[DSH] ordered Mg0.5Zn0.5O (I41/amd), (001) plane strained biaxially by -2.25%, remaining dimensions unchanged: computed band-gap energy = 5.15 eV [experimental value: Mg0.5Zn0.5O (alloy, P63mc): band gap = 4.5 eV (film)]
[vdW-DF3-opt2] ordered Sr0.5Ca0.5F (R-3m): cell volume per atom = 22.8 A^3/atom
[EAM (force field)] Fe2PtPd (P4/mmm), +0.8% biaxial strain parallel to (001) (remark: without LO-TO splitting): highest phonon wavenumber at q = 0 (without LO–TO splitting) = 248 cm^-1
[PBE0] LiSb3O4Cl2 (Amm2), +1% biaxial strain parallel to (100): cell volume per atom = 16.8 A^3/atom
[optB86b-vdW] Co2NiRu5 (I4/mmm): total magnetic moment per atom = 0.20 μ_B/atom
[r²SCAN+SOC] SrMgCu2Cd2 (P-3m1): cell volume per atom = 22.0 A^3/atom
[HSE06] BaAg2GaSn (Imm2): computed band-gap energy = 0.00 eV
[LDA] Ge5S2Te3 (Cm): Debye temperature derived from elastic moduli = 263.7 K
[r²SCAN] ZnAl2Se4 (P-42m), -0.75% uniaxial strain along [110]: cell volume per atom = 23.8 A^3/atom [experimental value: unstrained ZnAl2Se4 (I-4): volume = 23.58 Å³/atom (diffraction)]
[MACE-MPA-0 (machine-learned potential)] A15 Ta3Au, [001] axis strained by +1%, remaining dimensions unchanged: strain-induced change in total energy = 1.490 meV/atom, longitudinal stress in uniaxial tension (+) or compression (−) = 2.738 GPa
[PET-OMat-S+D3(BJ) (machine-learned potential)] Sr3SeO6 (R-3): bulk modulus = 109 GPa
[PBEsol] Hf2SiAs3 (P-4m2): cell volume per atom = 17.7 A^3/atom
[PBEsol] CrMn2Si (Fm-3m): electronic DOS in a window of about ±0.2 eV centered on the Fermi energy = 0.865 states/eV per atom, average electron speed at the Fermi level = 2.243 10⁵ m/s, polycrystalline shear modulus in the Voigt-Reuss-Hill approximation = 125.8 GPa, Young's modulus (Voigt–Reuss–Hill average) = 329.4 GPa, C11 = 436.0 GPa, C12 = 213.6 GPa
[r²SCAN] Sn2Si3C4Ge (P3m1) (remark: without LO-TO splitting): highest phonon wavenumber at q = 0 (without LO–TO splitting) = 819 cm^-1
[MACE-MPA-0 (machine-learned potential)] Rh2AlSi2 (P-3m1), with the lattice vectors of Ni2AlSi2: lowest zone-centre optic mode frequency (negative when imaginary) = 172.7 cm^-1
[Tersoff (force field)] Ge (P43212), +3% biaxial strain in the (001) plane: cell volume per atom = 22.4 A^3/atom [experimental value: unstrained Ge (P43212): volume = 20.45 Å³/atom (diffraction)]
[LDA] CsKZrF6 (P312), -3% biaxial strain parallel to (10-10): strain-induced change in total energy = 2.426 meV/atom, average in-plane stress (tensile positive) = -0.623 GPa
[rVV10] Hf2TiSSe5 (P3m1): electronic DOS in a window of about ±0.2 eV centered on the Fermi energy = 0.132 states/eV per atom, polycrystalline shear modulus in the Voigt-Reuss-Hill approximation = 23.21 GPa, Young's modulus (Voigt–Reuss–Hill average) = 57.52 GPa, C11 = 112.9 GPa, C12 = 24.96 GPa, C13 = 12.55 GPa
[LDA (VWN)] BaS (R3m): computed band-gap energy = 2.10 eV [experimental value: BaS (Fm-3m): band gap = 4.0 eV]
[PET-MAD-S 1.6 (machine-learned potential)] Ru, +1% axial strain in the [1-100] direction: lowest zone-centre optic mode frequency (negative when imaginary) = 185.9 cm^-1
[LDA] Al4Se3SCl4 (P3m1): ω_max(Γ) of the simulation cell = 571.4 cm^-1, ΔE_mix vs. P3m1 AlSCl and P3m1 AlSeCl = 2.118 meV/atom
[DD-RSH-CAM+SOC] LiScPb2O6 (R3), -0.8% axial strain in the [11-20] direction: computed band-gap energy = 2.87 eV
[vdW-DF-cx] BaSr2In4O9 (R32): computed band-gap energy = 1.68 eV
[r²SCAN] wurtzite AlP (P63mc), at 3 gigapascals: cell volume per atom = 19.9 A^3/atom
[PBEsol] AlLaSn (P63/mmc): lowest zone-centre optic mode frequency (negative when imaginary) = -29.49 cm^-1
[PBEsol] LuScB2O6 (R-3), +0.5% axial strain in the [0001] direction: cell volume per atom = 10.6 A^3/atom
[r²SCAN] NiAuPb2 (P-3m1), (10-10) plane strained biaxially by -3.6%, remaining dimensions unchanged (remark: without LO-TO splitting): highest phonon wavenumber at q = 0 (without LO–TO splitting) = 245 cm^-1
[RPA@r²SCAN] HfZrN (P3m1): formation energy = -1.26 eV atom⁻¹
[LDA (VWN)] Sr2SH2 (I4/mmm) (remark: doubtful): harmonic mean of the directional hole effective masses = 1.254 m_e
[r²SCAN] CdB2GeO6 (R-3), on the lattice of MgB2GeO6 (remark: without LO-TO splitting): highest phonon wavenumber at q = 0 (without LO–TO splitting) = 1349 cm^-1
[vdW-DF2] Ca3Fe2PbO9 (P-3m1): total magnetic moment per atom = 0.39 μ_B/atom
[HSE06] BaS2 (Immm), (010) plane strained biaxially by +3.6%, remaining dimensions unchanged: computed minimum direct energy gap = 2.518 eV, strain-induced change in total energy = 17.20 meV/atom, average in-plane stress (tensile positive) = 2.350 GPa